{"compound": "Li2WO3(TeO3)", "space_group": "P21/c", "method": "B3LYP", "ΔE_f [eV atom⁻¹]": -2.01}
{"compound": "WZnO4", "space_group": "#13", "method": "PBE", "ΔE_f [eV atom⁻¹]": -1.93, "lab value": "formation enthalpy = -1230.9 kJ/mol (monoclinic, 298 K)"}
{"compound": "PbB4O7", "space_group": "#31", "method": "r2SCAN", "ΔE_f [eV atom⁻¹]": -2.42, "lab value": "formation enthalpy = -2.468 eV/atom (298 K)"}
{"compound": "neodymium orthoferrite (FeNdO3)", "method": "r2SCAN", "ΔE_f [eV atom⁻¹]": -2.76, "lab value": "formation enthalpy = -1358 kJ/mol (298.15 K, solid-state electrochemical cells and DSC)"}